{"compound": "ordered In0.625Al0.375N", "space_group": "#12", "method": "SCAN", "computed lowest direct band-gap energy E_dir [eV]": 1.703}
{"compound": "CaTiO3", "space_group": "P4mm", "system": "on the lattice of SrTiO3", "method": "r2SCAN+D3(BJ)-ATM", "computed lowest direct band-gap energy E_dir [eV]": 3.075, "observed": "unstrained CaTiO3 (orthorhombic perovskite, Pnma): smallest direct gap 3.5 eV (Gamma-Gamma, approximate)"}
{"compound": "ordered W0.5Mo0.5SSe", "space_group": "#187", "system": "+3% biaxial strain in the (0001) plane", "method": "PBE+D3(BJ)", "remark": "doubtful: the gap is so narrow that the bands may be crossed or inverted", "computed lowest direct band-gap energy E_dir [eV]": 0.360, "observed": "W0.5Mo0.5SSe (alloy, P63/mmc): optical gap 1.74 eV (nanostructure, UV-Vis absorbance)"}
{"compound": "ordered AlAs0.5P0.5", "space_group": "#156", "system": "-1.5% biaxial strain in the (10-10) plane", "method": "GW (G0W0@PBE)", "computed lowest direct band-gap energy E_dir [eV]": 2.453}
{"compound": "Al2BiLaO6", "space_group": "#121", "method": "HSE06@PBE", "computed lowest direct band-gap energy E_dir [eV]": 4.075}
{"compound": "WSi3O8", "space_group": "#5", "system": "+2% uniaxial strain along [001], other dimensions held", "method": "PBE", "computed lowest direct band-gap energy E_dir [eV]": 1.381}
{"compound": "ordered Sn0.25Ge0.25Si0.5O2", "space_group": "#71", "method": "PBEsol", "computed lowest direct band-gap energy E_dir [eV]": 2.450}
{"compound": "ordered Ge0.25Si0.75O2", "space_group": "#5", "system": "-0.5% uniaxial strain along [010]", "method": "GW (G0W0@PBE)", "computed lowest direct band-gap energy E_dir [eV]": 8.076}
{"compound": "W2Mo2Se7Te", "space_group": "Pm", "method": "HSE06@PBE", "computed lowest direct band-gap energy E_dir [eV]": 1.651}
{"compound": "GaScAs2O8", "space_group": "#81", "method": "PBEsol", "computed lowest direct band-gap energy E_dir [eV]": 3.964}
{"compound": "WTe2", "system": "sheet, -0.8% biaxial strain in its plane", "method": "PBEsol", "computed lowest direct band-gap energy E_dir [eV]": 1.306}
{"compound": "gamma-CuI", "space_group": "#216", "system": "-0.75% biaxial strain in the (111) plane", "method": "LDA", "computed lowest direct band-gap energy E_dir [eV]": 1.086, "observed": "unstrained CuI (F-43m): band gap 3.1 eV (approximate value)"}
{"compound": "In3AlO6", "space_group": "R3", "method": "HSE06@PBE", "computed lowest direct band-gap energy E_dir [eV]": 3.423}
{"compound": "low quartz (SiO2)", "system": "-3% biaxial strain in the (0001) plane, other dimensions held", "method": "HSE06@PBE", "computed lowest direct band-gap energy E_dir [eV]": 7.976, "observed": "unstrained SiO2 (P42/mnm): optical gap 8.75 eV (single crystal, 290 K, optical absorption threshold)"}
{"compound": "TaScO4", "space_group": "#2", "system": "+0.5% uniaxial strain along [100]", "method": "HSEsol", "computed lowest direct band-gap energy E_dir [eV]": 4.996}
{"compound": "AlBN2", "space_group": "#160", "system": "+2% biaxial strain in the (0001) plane", "method": "GW (G0W0@PBE)", "computed lowest direct band-gap energy E_dir [eV]": 5.532}
{"compound": "Mo2SSeTe2", "space_group": "P3m1", "system": "+2% biaxial strain in the (0001) plane, other dimensions held", "method": "r2SCAN+rVV10", "remark": "doubtful: the gap is so narrow that the bands may be crossed or inverted", "computed lowest direct band-gap energy E_dir [eV]": 0.048}
{"compound": "cubic perovskite CsGeI3", "method": "r2SCAN", "computed lowest direct band-gap energy E_dir [eV]": 0.572, "observed": "CsGeI3 (R3m): band gap 1.6 eV"}
{"compound": "Al8As7Sb", "space_group": "Pm", "system": "+1.2% uniaxial strain along [010]", "method": "PBEsol", "computed lowest direct band-gap energy E_dir [eV]": 1.179}
{"compound": "CdKSb", "space_group": "#129", "system": "-3% biaxial strain in the (001) plane", "method": "B3LYP", "computed lowest direct band-gap energy E_dir [eV]": 0.907}
{"compound": "ordered Sn0.5Ge0.5S0.25Se0.75", "space_group": "#6", "method": "GW (G0W0@PBE)", "computed lowest direct band-gap energy E_dir [eV]": 1.104}
{"compound": "ordered Cd0.5Zn0.5Se0.5Te0.5", "space_group": "#25", "system": "-2.4% biaxial strain in the (100) plane", "method": "GW (G0W0@PBE)", "computed lowest direct band-gap energy E_dir [eV]": 1.263}
{"compound": "Sc2GeSb2Se7", "space_group": "#164", "system": "-0.75% biaxial strain in the (0001) plane", "method": "HSE06", "computed lowest direct band-gap energy E_dir [eV]": 0.768}
{"compound": "CsAgO", "space_group": "I4/mmm", "system": "started as I-4m2", "method": "PBE", "computed lowest direct band-gap energy E_dir [eV]": 1.458}